Formula; Symmetry; Case; Method; Remark; Result; experiment
ordered SnS1.25Se0.75; -; 2D form; PBEsol; doubtful; electron affinity (EA) 5.35 eV; -
RuRh5; C2/m; (100) surface, 22.7 Å film; PBEsol; -; "mean distance to the closest neighbouring atom 2.633 angstrom; vertical distance between the film's topmost and bottommost nuclei 20.61 angstrom; minimum nearest-neighbour distance 2.594 angstrom"; -
(11-20)-oriented ZnSiN2 surface; R-3m; 4.3 Å film; revPBE+D3(BJ); doubtful: the cell's symmetry or starting geometry may have kept it from a lower structure; workfunction 4.10 eV; -
Cu3Mg; R-3m; -; EAM (force field); -; atomic volume 14.9 Å³ per atom; -
K2As2SnS6; P-3; neutral V(K) defect, 33-atom cell; PBE; -; "total spin magnetic moment of the cell 0.989 μ_B; maximum site-projected spin moment 0.043 μ_B"; -
TiAgSc2N4; P-6m2; C(N) defect (5-fold site), 6.25% C; PBEsol; -; "a-axis lattice constant 3.580 angstrom; unit-cell edge length c 9.220 angstrom; average bond length at the dopant site (5 nearest neighbors) 2.140 angstrom; change in cell volume per atom 0.308 %"; -
BaSi; Cmcm; -; PBE; doubtful: it includes the strain energy of another functional's geometry; E_f -0.41 eV per atom; formation enthalpy -100.2 kJ/mol, or -0.5193 eV/atom (powder, Knudsen effusion vapour pressures)
ordered WS1.5Se0.5; P2/m; -; PBE+D3(BJ); -; hole effective mass (harmonic mean over directions) 0.689 m0; -